First-principles data

At the PET-OMAD-S (machine-learned potential) level, hexagonal SiGe (P6$_3$/mmc, No. 194) shows a G$_{VRH}$ of 27.46 GPa, a Young's modulus (Voigt–Reuss–Hill average) of 74.06 GPa and an energy relative to the R$\bar{3}$m phase of 263.4 meV per atom.
At the vdW-DF-C09 level, HfTiGe2 (Cmmm) shows an electronic density of states near the Fermi level (within about 0.2 eV) of 0.464 states/eV per atom.
According to PET-MAD-S 1.6 (machine-learned potential), hexagonal Sn$_3$Sb$_4$ (P6$_3$/m, No. 176) has a G$_{VRH}$ of 5.84 GPa, a Young's modulus (Voigt–Reuss–Hill average) of 15.31 GPa, a single-crystal elastic constant C11 of 17.66 GPa, a single-crystal elastic constant C12 of 10.45 GPa, a single-crystal elastic constant C13 of 9.27 GPa and a single-crystal elastic constant C33 of 31.49 GPa.
At the GGA-PBEsol level, fcc Fe (Fm-3m) (remark: not the ground state; doubtful) shows a mean atomic volume of 10.0 Å³ per atom. Experiment gives Fe (Fm-3m) a volume of 11.58 Å³/atom (diffraction).